Cu14ZnAl in #38 by r²SCAN => volume 11.7 Å³/atom
Li2YMnSe4 in #10 by r²SCAN => volume 21.1 Å³/atom
La2MgNi16 in #160 by r²SCAN => volume 13.0 Å³/atom
RbC3O3N7 in Pca21 by r²SCAN => volume 13.6 Å³/atom [measured: volume = 13.39 Å³/atom (153 K, diffraction)]
Cs2Cu3SnF12 in #166 by r2SCAN+U => volume 16.5 Å³/atom
HfNb2Ir in #216 by r²SCAN => volume 17.3 Å³/atom
CsRbTeSe3 in #12 by r2SCAN+rVV10 => volume 40.7 Å³/atom
Sr2FeNbO6 in #123 by r2SCAN+U => volume 12.7 Å³/atom
Zr4RuCu in #65 by r²SCAN => volume 19.2 Å³/atom
Ba2PaNpO6 in #225 by r²SCAN => volume 17.8 Å³/atom
Sc6InBi in #123 by r²SCAN => volume 23.6 Å³/atom
Fr2NaRh3F12 in R-3m by r²SCAN => volume 16.7 Å³/atom